Computed values

ZrFe6Si6 (Cmmm), +1.5% uniaxial strain along [1-100] by PBE (remark: doubtful) → a-axis length 4.876 Å, unit-cell parameter b 8.613 Å, lattice constant c 7.777 Å, crystal density 6.048 g/cc, mean nearest-neighbour distance 2.424 Å, d_min(Fe–first shell) 2.399 Å
rock-salt ScN (Fm-3m), on the lattice of HfN by PBE (remark: without LO-TO splitting) → highest-frequency Γ mode without LO–TO splitting 261 cm-1; vs observed: ScN (Fm-3m): highest zone-centre phonon = 340.7 cm⁻¹ (film, spectroscopic ellipsometry)
Au by CHGNet 0.3.0 (machine-learned potential) → incompressibility 107 GPa; vs observed: bulk modulus = 173 GPa (fcc)
HgTaO3 (Pm-3m) by PBEsol → V/N 12.8 Å³ per atom